- Ag2SnSeS2 in No. 36: DFT (r2SCAN) volume 25.6 Å³/atom
- hafnium vanadium oxide HfV2O6 in No. 12: r2SCAN+U net moment 0.00 μB/atom
- lithium zirconium sulfide LiZrS2 in No. 166: r2SCAN+rVV10 net moment 0.00 μB/atom
- WAs2 in C2/m: linear response in r2SCAN electron-phonon coupling λ 0.55
- beta-Mn-type Mo3Al2C: DFT (r2SCAN) net moment 0.00 μB/atom
- strontium copper phosphide SrCuP in No. 194: r2SCAN, from the Fermi surface mean plasma frequency 0.68 eV
- AlGeTe3 in No. 162: r2SCAN+D4 density 5.32 g/cm³, energy above competing phases -1 meV/atom
- sodium hafnium telluride NaHf3Te6 in No. 164: the Boltzmann equation for a metal (on r2SCAN's electron-phonon coupling, with PBEsol's spin-orbit correction) mean free path of electrons at 300 K in r2SCAN, with any correction for spin-orbit coupling 3.0 nm, phonon-limited resistivity at 300 K in r2SCAN, with any correction for spin-orbit coupling 143.55 μΩ cm, resistivity at 300 K of a square wire 8 nm wide in r2SCAN, with any correction for spin-orbit coupling 115.8 μΩ cm, Drude lifetime of the electrons at 300 K in r2SCAN, with any correction for spin-orbit coupling 5.9 fs, ratio of the highest to the lowest resistivity by direction 109.92, phonon-limited resistivity at 300 K along the best direction 96.13 μΩ cm
- orthorhombic Y2W3O12 in No. 60: r2SCAN with the gap of HSE06, with independent particles highest principal long-wave refractive index 1.69, energy of the single oscillator that stands for its dispersion 9.8 eV
- ZnPtF6 in R-3: r2SCAN, harmonic top of the phonon spectrum by r2SCAN 648 cm⁻¹, lowest phonon among the waves that double the cell (negative if imaginary) by r2SCAN 62 cm⁻¹, ratio of the lowest phonon gap's upper edge to its lower (1 if there is no gap) by r2SCAN 1.52, root-mean-square displacement of F along one axis at 0 K by r2SCAN 0.0622 Å, mean frequency of F's phonons by r2SCAN 335 cm⁻¹, mean force constant of F by r2SCAN 162 N/m
- Ca2SiO4 in No. 227: hybrid DFT (HSE06) lattice thermal conductivity along a at 300 K by the Boltzmann equation in HSE06 8.06 W/(m K), lattice thermal conductivity along b at 300 K by the Boltzmann equation in HSE06 8.06 W/(m K), lattice thermal conductivity along c at 300 K by the Boltzmann equation in HSE06 8.06 W/(m K), free path beyond which half of the heat is carried at 300 K by the Boltzmann equation in HSE06 25.3 nm, mean lattice thermal conductivity with one isotope of each element at 300 K by the Boltzmann equation in HSE06 8.11 W/(m K), share of the heat-carrying phonons' scattering that is by four-phonon collisions at 300 K by the Boltzmann equation in HSE06 9.9 %
- delta′-LiAl3: DFT (r2SCAN) volume 16.0 Å³/atom
- Cu2AlBSe4 in No. 82: r2SCAN+rVV10 bulk modulus 86 GPa
- Sc3VO6 in Ia-3, gap: HSE06, wavelength: 193, period: 100, width: 30, height: 150: r2SCAN+U with the gap of HSE06, with independent particles film's refractive index n at 193 nm 2.63, film's extinction coefficient k at 193 nm 0.23
- palladium telluride Pd12Te in No. 148, (10-11) facet: DFT (PBEsol) surface energy 1.68 J/m2
- RhBe in Pm-3m: DFT (r2SCAN) energy of formation -0.63 eV/atom
- Rb2Fe2TiMo6O24 in P-1: r2SCAN+U shear modulus 17 GPa, Young's modulus 42 GPa
- zirconium gallium nitride Zr2GaN in No. 194: DFT (r2SCAN) spread of the superconducting gap over the Fermi surface in r2SCAN, with any correction for spin-orbit coupling 105 %, London penetration depth without defects in r2SCAN, with any correction for spin-orbit coupling 59 nm, coherence length without defects in r2SCAN, with any correction for spin-orbit coupling 609 nm, product of λ and the phonons' mean square energy in r2SCAN, with any correction for spin-orbit coupling 317 meV², logarithmic mean energy of the phonons that couple in r2SCAN, with any correction for spin-orbit coupling 17.2 meV
- 1T-ZrSe2, temperature: 300, mass of: Zr, mass: 183.8: Boltzmann equation in r2SCAN+D4, with Zr's mass set to 183.8 share of the lattice thermal conductivity that is tunnelling between modes at 300 K by the Boltzmann equation in r2SCAN, with one element's mass changed 1.07 %, share of the heat-carrying phonons' scattering that is by four-phonon collisions at 300 K by the Boltzmann equation in r2SCAN, with one element's mass changed 6.5 %, free path beyond which half of the heat is carried at 300 K by the Boltzmann equation in r2SCAN, with one element's mass changed 60.3 nm, lattice thermal conductivity along a at 300 K by the Boltzmann equation in r2SCAN, with one element's mass changed 8.54 W/(m K), lattice thermal conductivity along b at 300 K by the Boltzmann equation in r2SCAN, with one element's mass changed 8.54 W/(m K), lattice thermal conductivity along c at 300 K by the Boltzmann equation in r2SCAN, with one element's mass changed 1.56 W/(m K)
- magnesite (MgCO3): r2SCAN+U volume 9.3 Å³/atom; vs expt.: volume = 9.31 Å³/atom (297 K, diffraction)
- double perovskite Sr2CuTeO6: r2SCAN+U density 6.11 g/cm³, energy above competing phases -12 meV/atom
- intermetallic CsHgTl in No. 62: r2SCAN, with independent particles film's extinction coefficient k at 193 nm 0.99, film's refractive index n at 193 nm 0.84, thickness for an optical density of 3 at 193 nm 114 nm
- tantalum niobium carbide Ta2NbC3 in No. 71: the bands' velocities (r2SCAN, with PBEsol's spin-orbit correction) plasma energy in r2SCAN, with any correction for spin-orbit coupling 7.45 eV
- wolframite-type MnMoO4 in P2/c: r2SCAN+U, at 300 K with vibrations volume at 300 K with vibrations by r2SCAN+U 11.57 Å³ per atom; vs expt.: MnMoO4 (C2/m): volume = 14.23 Å³/atom (diffraction)